First-principles data

According to HSE06, TiVSi [P4/nmm] (uniaxial strain ∥ [100]: +1%) has a volume per atom of 14.1 Å³ per atom. Measurements on SbOF (Pnma) find a volume of 16.62 Å³/atom (diffraction). At the PBEsol level, SbOF [R3̄m] shows a volume per atom of 15.2 Å³ per atom. At the HSE12s level, Zr₂SnS₅Se [P3m1] (under an applied pressure of 2 GPa) shows a computed minimum vertical band gap of 1.893 eV. According to PBEsol, ordered YRh₂Al₁.₅Ga₀.₅ [Amm2] has a computed band gap Eg of 0.00 eV.